Calculated properties

Q: What does DFT (PBEsol) give for La2Zn3Sb4 (space group P-43m) (at 1 GPa)?
A: The volume is 34.6 Å³/atom.

Q: What does PET-OMat-S (machine-learned potential) give for simple cubic Sb (at 2 gigapascals)?
A: The volume is 28.8 Å³/atom.
In the lab, Sb (Pm-3m) at ambient pressure shows a volume of 31.55 Å³/atom (diffraction).